First-principles data

Formula	Symmetry	System	Method	Result	observed
Mn<sub>2</sub>Fe<sub>2</sub>O<sub>5</sub>	P3m1	-	r2SCAN+U+rVV10	largest atomic moment 4.09 μB; magnetisation 0.00 T; lead of parallel spins over the best other order -174 meV per magnetic atom	-
PtTi<sub>2</sub>Te<sub>4</sub>	P2<sub>1</sub>/m	-	r2SCAN+rVV10	net moment 0.00 μB per atom	-
Al<sub>3</sub>Si<sub>4</sub>Sb<sub>3</sub>	Pm	nonmagnetic calculation	r2SCAN+rVV10	density 3.63 g/cm³; cohesive energy 3.97 eV/atom	-
LaVAl<sub>2</sub>	Pmmn	-	DFT (r2SCAN)	calculated band gap 0.00 eV	-
ScGa<sub>2</sub>	P6/mmm	-	r2SCAN+rVV10	volume 17.3 Å³ per atom	ScGa2 (Imma): volume 18.06 Å³/atom (diffraction)
CuMgOF2	P63/mmc, hexagonal	-	DFT (r2SCAN)	energy of formation -2.36 eV per atom	-
La<sub>6</sub>CoIn<sub>2</sub>	I4/mmm	-	DFT (r2SCAN)	density 6.50 g/cm³; energy above competing phases 13 meV/atom; cohesive energy 4.03 eV/atom; states at Fermi level 0.92 per eV per atom	-
CuSn2Bi3	P3m1	-	r2SCAN+rVV10	energy of formation 0.05 eV per atom	-
Pt3Ge2	Cmcm	(111) surface	DFT (r2SCAN)	work function 5.04 eV	-
MgZr(BO<sub>3</sub>)<sub>2</sub>	R-3	-	AFQMC on cohesion (with the RPA's size correction)	cohesive energy by AFQMC 6.72 eV per atom; share of the cohesive energy that comes from correlation 28 %	-
NiTiMoO6	Pbcn	-	DFT (r2SCAN)	energy of formation -2.33 eV per atom	-
TiVN<sub>2</sub>	P6<sub>3</sub>/mmc	-	DFT (r2SCAN)	bulk modulus 254 GPa	-
CrTa<sub>17</sub>N<sub>9</sub>	P1	-	DFT (r2SCAN)	volume 13.2 Å³ per atom	-
LiFeP2O7	P21	(100) surface	r2SCAN+U	surface energy 0.61 J/m²	-
BaCaPd<sub>2</sub>O<sub>5</sub>	R3	-	DFT (r2SCAN)	calculated band gap 0.00 eV	-
MgFeRu	Imma	-	DFT (r2SCAN)	volume 15.2 Å³ per atom	-